Simulation summary

According to PBE+D3(BJ), orthorhombic AgGaOSe (Pmm2) (pressure: 2 GPa) has a mean density of states in a window of roughly ±0.2 eV centred on EF of 0.346 states/eV per atom.

At the revPBE level, cubic Cs2VPbCl6 (Fm-3m) shows an E_form of -1.76 eV atom⁻¹.

At the rev-vdW-DF2 level, rhombohedral Hf3MoC4 (R-3m) shows a mean density of states in a window of roughly ±0.2 eV centred on EF of 0.216 states/eV per atom.

At the MACE-MPA-0 (machine-learned potential) level, orthorhombic In3GaS4 (Cmmm) shows a softest optical mode frequency at q = 0 (negative if unstable) of -61.58 cm⁻¹.

At the PBEsol level, orthorhombic rhodium disulfide (RhS2) (Pnnm) shows a theoretical electronic band gap of 0.00 eV.

According to PBE, a sheet of In2Ga2SSe3 (remark: doubtful) has an EA of 4.56 eV.

According to PBE, monoclinic Pb6S3SeTe2 (P2/m) (-1.5% biaxial strain parallel to (001)) has a length of lattice vector a of 7.530 Å, a unit-cell edge length b of 4.346 Å, a lattice constant c of 10.97 Å, a D_calc of 7.740 g/cm3, a mean distance to the closest neighbouring atom of 3.055 Å and a minimum first-shell distance around S of 2.969 Å.

At the PBEsol level, Au (Fm-3m) shows a C44 of 34.58 GPa. When Au (Fm-3m) is measured, the C44 is 42.4 GPa (cubic, single crystal, 298 K, adiabatic).

At the r2SCAN level, LaBiAl2O6 (R32) (+2% biaxial strain in the (0001) plane, other dimensions held) shows a mean distance to the closest neighbouring atom of 2.040 Å, a minimum first-shell distance around Bi of 2.425 Å and a largest Bi–ligand distance in the first coordination shell of 2.425 Å.

According to r2SCAN, monoclinic barium bismuthate (C2/m) (+1% biaxial strain parallel to (001)) has a volume per atom of 16.8 A^3/atom. Experiment gives unstrained BaBiO3 (C2/m) a volume of 16.51 Å³/atom (diffraction).

At the RPBE level, ScGaAs2 (P3m1) shows a theoretical smallest direct gap of 1.041 eV.

At the PBE level, trigonal CaAgGaSb2 (P3m1) (+2% biaxial strain parallel to (0001)) shows a theoretical electronic band gap of 0.00 eV.

According to r2SCAN, rhombohedral calcium cyanamide (CaCN2) (R-3m) (-1% biaxial strain parallel to (0001)) has a volume per atom of 14.3 A^3/atom. As measured, unstrained CaCN2 (R-3m) has a volume of 14.54 Å³/atom (diffraction).

According to PBEsol, In3GaPSb2As (Pmm2) (-3% uniaxial strain along [001]) has a softest optical mode frequency at q = 0 (negative if unstable) of 39.34 cm⁻¹.

According to SevenNet-l3i5 (machine-learned potential), monoclinic BaNCSCl (P21/m) has a volume per atom of 24.5 A^3/atom. In experiments on it, the volume is 23.32 Å³/atom (diffraction).

According to r2SCAN, Ta (I4/mmm) has a volume per atom of 18.4 A^3/atom. When Ta (P-421m) is measured, the volume is 18.44 Å³/atom (295 K, diffraction).